Simulation summary

orthorhombic BaTiMnP2O (#47)
functional: DFT (r2SCAN)
formation energy: -1.6 eV/atom

antiperovskite Ca3SnO (#221), -1.5% uniaxial strain along [111]
functional: DFT (r2SCAN)
a: 4.801 Å
theoretical density: 3.826 g/cm³
nearest-neighbor distance averaged over all atoms: 2.595 Å
min. Sn–1NN distance: 3.375 Å
maximum distance from Sn to its first-shell neighbors: 3.414 Å
avg. transverse strain ε_T: 0.229 %
experimental value: unstrained Ca3SnO (Pm-3m): a = 4.827 Å (single crystal, 295 K, single-crystal X-ray diffraction)